First-principles data

1. Ba3Er2P4S16 (Pbcn): HSE06+D3 volume 23.5 Å³ per atom [measured: volume 24.56 Å³/atom (293 K, diffraction)]
2. IrS2 (Pnma): B3LYP calculated band-gap energy 1.63 eV [measured: optical gap 0.9 eV (orthorhombic, polycrystal, p-type)]
3. CdI2-type MgI2 (P-3m1): OFR2 volume 34.1 Å³ per atom [measured: volume 34.18 Å³/atom (150 K, diffraction)]
4. W10O29 (P2/m): PET-OMATPES (a learned potential that was trained on r²SCAN), at its own relaxed structure and not DFT's ΔEf -2.25 eV/atom [measured: formation enthalpy -16200 kJ/mol for W20O58, or -2.15 eV/atom (monoclinic)]
5. triclinic FeGe(OH)6 (P1): r²SCAN+rVV10 ΔEf -1.30 eV/atom
6. rock-salt EuS: LAK single-crystal elastic constant C33 135 GPa, single-crystal elastic constant C44 29.8 GPa, single-crystal elastic constant C66 29.8 GPa [measured: C44 27 GPa (ultrasonic velocity)]
7. monoclinic NiP2 (C2/c): HSE06 calculated minimum direct band gap 1.49 eV [measured: optical gap 0.73 eV (298 K)]
8. diamond (C): PBE calculated band-gap energy 4.13 eV [measured: band gap 5.5 eV (diamond)]
9. filled skutterudite CeFe4P12: revPBE calculated band-gap energy 0.44 eV [measured: optical gap 0.23 eV (filled skutterudite, optical)]
10. orthorhombic SrMgSnSe4 (Fdd2): HSE06 ΔEf -1.24 eV/atom
11. cubic KMnF3: BLYP single-crystal elastic constant C33 94.0 GPa, single-crystal elastic constant C44 22.9 GPa, single-crystal elastic constant C66 22.9 GPa [measured: C44 25.6 GPa (cubic, single crystal, Brillouin scattering)]
12. Ni3TeO6 (R3), on the r2SCAN+U structure: r²SCAN0 calculated minimum direct band gap 4.71 eV [measured: band gap 2.6 eV (single crystal, optical transmittance)]
13. rock-salt UO: vdW-DF-cx volume 13.9 Å³ per atom [measured: volume 14.89 Å³/atom (diffraction)]
14. galenobismutite (PbBi2S4): HSE06, corrected for spin-orbit coupling (remark: it relaxed far from the starting structure) calculated minimum direct band gap 1.23 eV
15. orthorhombic CsSCN (Pnma): r²SCAN0 TD 144 K [measured: Debye temperature 132 K (from elastic constants, from room-temperature ultrasonic elastic constants)]
16. orthorhombic Cr7C3: r²SCAN0 spin moment at the Cr site 3.12 Bohr magnetons
17. double perovskite Ba2MgWO6 (Fm-3m): BEEF-vdW (remark: without LO-TO splitting) highest phonon wavenumber at q = 0 (without LO–TO splitting) 774 1/cm [measured: highest zone-centre phonon 812 cm⁻¹ (powder, Raman)]
18. zinc-blende BP (F-43m): B3LYP calculated minimum direct band gap 4.83 eV [measured: BP (F-43m): smallest direct gap 4.25 eV (film, photo- and electroreflectance)]
19. MgO: r²SCAN+D3 shear modulus (isotropic average) 141 GPa, isotropic Young's modulus 333 GPa, ν_iso 0.178, single-crystal elastic constant C11 329 GPa, single-crystal elastic constant C12 93.8 GPa, single-crystal elastic constant C13 93.8 GPa [measured: shear modulus 130.3 GPa (periclase, 298 K), Young's modulus 310 GPa (at room temperature, on a single crystal), Poisson's ratio 0.175, C11 294 GPa (periclase, single crystal, 298 K, adiabatic), C12 95.1 GPa (293 K)]
20. PdCrO2 (R-3m): PBE shear modulus (isotropic average) 63.4 GPa, isotropic Young's modulus 169 GPa, ν_iso 0.332, single-crystal elastic constant C11 216 GPa, single-crystal elastic constant C12 94.0 GPa, single-crystal elastic constant C13 135 GPa
21. paraelectric SbSI: HSE06+D3 B0 26 GPa
22. Ba2TiO4 (P21/c): BLYP unit-cell edge length a 6.312 Å, b lattice parameter 7.824 Å, cell length c 12.141 Å, unit-cell angle β 117.63 °
23. L21 Rh2MnGe: MACE-MPA-0 (a learned potential that was trained on PBE), at its own relaxed structure and not DFT's ΔEf -0.44 eV/atom
24. aragonite CaCO3 (Pnma): r²SCAN volume 11.2 Å³ per atom [measured: volume 11.35 Å³/atom (diffraction)]
25. orthorhombic VOCl (Pmmn): PBE+U unit-cell edge length a 3.344 Å, b lattice parameter 3.804 Å, cell length c 9.040 Å [measured: a = 3.295 Å (powder X-ray Rietveld refinement, on the paper's own axes)]
26. delta-VN: PBE+U longitudinal elastic wave velocity 8.48 km/s, speed of sound (shear) 4.99 km/s, TD 767 K [measured: Debye temperature 420 K (B1, calorimetric, computed per mole of metal atoms only, low-temperature specific heat)]
27. chalcopyrite-type ZnGeP2: BEEF-vdW (remark: without LO-TO splitting) highest phonon wavenumber at q = 0 (without LO–TO splitting) 372 1/cm [measured: highest zone-centre phonon 399 cm⁻¹ (optical phonon spectroscopy)]
28. corundum-type Mg4Ta2O9: optB86b-vdW ΔEf -3.02 eV/atom
29. empressite (AgTe), using the r²SCAN-relaxed structure: DD-RSH-CAM (remark: without spin–orbit coupling, which may invert its bands) calculated band-gap energy 0.81 eV [measured: band gap 0.73 eV (orthorhombic)]
30. cubic LiH (Fm-3m): PBE0 calculated minimum direct band gap 4.63 eV
31. CoP (Pnma): vdW-DF3-opt2 net magnetization 0.00 Bohr magnetons per atom
32. α-LiBO2: PET-OMat (a learned potential that was trained on PBE), at its own relaxed structure and not DFT's volume 9.8 Å³ per atom [measured: volume 9.26 Å³/atom (diffraction)]